Simulation summary

Formula, Space group, Case, Functional, Remark, Result, measured
Ta3NiPt, Fmm2, -, PET-OMat-S (machine-learned potential), -, volume 16.3 Å³ per atom, -
TiCo2Al2, I4/mmm, at 6 GPa, PBEsol, -, lowest optical phonon at the zone centre (negative if imaginary) 172.2 cm⁻¹, -
FrInTe2, P63/mmc, -, SCAN, -, formation energy -0.65 eV per atom, -
Rh2Co3Ni, C2/m, +2% uniaxial strain along [001], SevenNet-l3i5 (machine-learned potential), -, lowest optical phonon at the zone centre (negative if imaginary) 87.53 cm⁻¹, -
LaSb2O4Cl, P4/mmm, -, PBEsol, -, elastic Debye temperature 306.9 K, -
AgInSe2, R-3m, -, LDA, without LO-TO splitting, highest zone-center phonon frequency 171 cm⁻¹, "AgInSe2 (I-42d): highest zone-centre phonon = 219 cm⁻¹ (single crystal, polarised far-infrared reflectivity at room temperature)"
C3Si4Ge7, R3m, -, PBEsol, -, density of states within about 0.4 eV of the Fermi level 0.121 states/eV per atom; shear modulus (Hill average) 63.82 GPa; Young's modulus (Hill average) 157.3 GPa; elastic constant C11 173.4 GPa; elastic constant C12 48.44 GPa; elastic constant C13 51.05 GPa, -
LuMoO4Br, P-1, -, HSE06, -, calculated band gap 3.14 eV, -
Co2RhAl3, P4/mmm, -, r²SCAN+rVV10, -, net magnetic moment 0.09 μB per atom, -
Ta2Sn, P63/mmc, -, r2SCAN, -, formation energy 0.18 eV per atom, -
ZrVSi, P4/nmm, -, PET-OMAD-S (machine-learned potential), -, formation energy -0.81 eV per atom, -
Ti2Rh, I4/mmm, -1.2% biaxial strain in the (001) plane, HISS, -, volume 14.8 Å³ per atom, -
Zr2HfN3, Immm, -, r2SCAN, -, density 9.368 g/cm³; mean distance to the nearest neighbour 2.263 Å; lattice constant a 3.228 Å; lattice constant b 4.562 Å; lattice constant c 9.701 Å; mean distance from the Hf site to its 6 nearest neighbours 2.257 Å, -
VNbCN, I41md, -, SevenNet-l3i5 (machine-learned potential), -, bulk modulus 279 GPa, -
TiVIr2O8, Immm, -, PBEsol, -, net magnetic moment 0.04 μB per atom, -
InBiO4, Cmmm, -, PBEsol, doubtful: two programs disagree under PBEsol, lowest optical phonon at the zone centre (negative if imaginary) 53.41 cm⁻¹, -